{"formula": "ordered Ba0.5Ca0.5H2", "sg": "Pmn2_1", "xc": "PBEsol+D3(BJ)", "hole mass (harmonic mean over directions) [m_e]": 1.067}
{"formula": "BN", "sg": "P6_3/mmc", "case": "starting prototype: NiAs", "xc": "vdW-DF-C09", "energy relative to the P-6m2 structure [meV/atom]": 1590}
{"formula": "neodymium copper oxide (Nd2CuO4)", "sg": "I4/mmm", "xc": "PBEsol", "net moment [μB per atom]": 0.8}
{"formula": "ZnTiBi2 intermetallic", "sg": "P3m1", "case": "+1.2% isotropic strain within the (0001) plane", "xc": "PBE", "lattice constant a [Å]": 4.429, "lattice constant c [Å]": 7.272, "density [g/cm³]": 7.139, "mean distance to the nearest neighbour [Å]": 2.780, "shortest distance from Zn to its first shell of neighbours [Å]": 2.788, "longest distance from Zn to its first shell of neighbours [Å]": 2.993}
{"formula": "Cu4Ag2GaSn intermetallic", "sg": "Amm2", "case": "+1% isotropic strain within the (010) plane", "xc": "PBEsol", "volume [Å³ per atom]": 15}
{"formula": "YAl3N4", "sg": "Cm", "xc": "PET-OMAD-S (machine-learned potential)", "volume [Å³ per atom]": 12}
{"formula": "HfGe2SiO8", "sg": "C2", "xc": "r2SCAN", "computed smallest direct gap [eV]": 5.023}
{"formula": "magnesium tin oxide (MgSn5O6)", "sg": "P3m1", "xc": "HSE06@PBE", "computed band gap [eV]": 1.8}
{"formula": "Ga2AlPAs2", "sg": "Cm", "xc": "PBEsol", "energy of formation [eV per atom]": -0.4}
{"formula": "MoB", "sg": "I41/amd", "experiment": "volume = 10.23 Å³/atom (diffraction)", "xc": "PET-OMAD-S (machine-learned potential)", "volume [Å³ per atom]": 10}
{"formula": "AgGa2 intermetallic", "sg": "P4/mmm", "xc": "PBEsol", "energy of formation [eV per atom]": 0.0}
{"formula": "NbWSe4", "sg": "P-3m1", "xc": "r²SCAN+D3(BJ)", "volume [Å³ per atom]": 21}
{"formula": "ordered PbHf0.5Ti0.5O3", "sg": "Fm-3m", "xc": "LDA", "computed band gap [eV]": 2.4}
{"formula": "ordered In0.75Ga0.25Sb0.5As0.5", "sg": "P3m1", "xc": "MACE-MPA-0 (machine-learned potential)", "bulk modulus [GPa]": 45}
{"formula": "SrC2N2Se2", "sg": "C2/c", "xc": "PBEsol", "remark": "doubtful", "hole mass (harmonic mean over directions) [m_e]": 1.701}
{"formula": "hafnium titanium vanadium nitride (HfTiVN3)", "sg": "P3m1", "xc": "PET-OMat-S (machine-learned potential)", "volume [Å³ per atom]": 10}
{"formula": "ordered Ba0.5Ca0.5SnO3", "sg": "P4/mmm", "xc": "PBEsol", "computed band gap [eV]": 0.8}
{"formula": "iridium nickel germanide (Ir5Ni3Ge4)", "sg": "Pmm2", "case": "at 4 GPa", "xc": "PBEsol", "volume [Å³ per atom]": 13}
{"formula": "niobium molybdenum nitride (NbMoN2)", "sg": "P6_3/mmc", "case": "+3% (0001) biaxial strain, out-of-plane dimension fixed", "xc": "RPBE", "density of states within about 0.2 eV of the Fermi level [states/eV per atom]": 0.379}
{"formula": "CsCl-type RhIn", "sg": "Pm-3m", "xc": "vdW-DF-C09", "density of states within about 0.2 eV of the Fermi level [states/eV per atom]": 0.566}
{"formula": "C40 MoSi2", "experiment": "MoSi2 (I4/mmm): volume = 13.42 Å³/atom (diffraction)", "xc": "PBEsol", "volume [Å³ per atom]": 13}
{"formula": "KYTiTaO6", "sg": "P4mm", "xc": "PBE+D3(BJ)", "energy of formation [eV per atom]": -3.0}
{"formula": "PdPt2", "sg": "Immm", "case": "on the lattice of PdNi2", "xc": "PBE", "density of states within about 0.2 eV of the Fermi level [states/eV per atom]": 1.278, "mean Fermi velocity [10⁵ m/s]": 4.479}
{"formula": "CaMgSn2", "sg": "P4/mmm", "case": "on the lattice of CaZnSn2", "xc": "LAK", "remark": "doubtful", "mean Fermi velocity [10⁵ m/s]": 7.286}
{"formula": "tantalum vanadium oxide (Ta3VO10)", "sg": "Pmm2", "xc": "PBE", "energy of formation [eV per atom]": -2.6}
{"formula": "molybdenum tungsten oxide (MoWO5)", "sg": "Amm2", "case": "keeping the HfWO5 lattice", "xc": "r2SCAN", "density of states within about 0.2 eV of the Fermi level [states/eV per atom]": 0.312}
{"formula": "ordered Hf0.5Zr0.25Ti0.25N", "sg": "Pmm2", "case": "+2% isotropic strain within the (001) plane", "xc": "PBE", "computed band gap [eV]": 0.0}
{"formula": "strontium magnesium fluoride (SrMgF4)", "sg": "Cmc2_1", "xc": "PW91", "remark": "doubtful: it includes the strain energy of another functional's geometry", "energy of formation [eV per atom]": -3.8}
{"formula": "TiSi3O8", "sg": "Immm", "case": "keeping the SnSi3O8 lattice", "xc": "HSE06", "computed band gap [eV]": 3.4}
{"formula": "TlYGe2N4", "sg": "I-4", "xc": "SCAN", "computed smallest direct gap [eV]": 1.247}
{"formula": "AgAuSn", "sg": "I4/mmm", "case": "-3% uniaxial strain along [110]", "xc": "RPBE", "density of states within about 0.2 eV of the Fermi level [states/eV per atom]": 0.339}
{"formula": "Eu2BO3Br", "sg": "P2_1/c", "xc": "PBE+U", "largest spin moment on one atom [μB]": 6.730}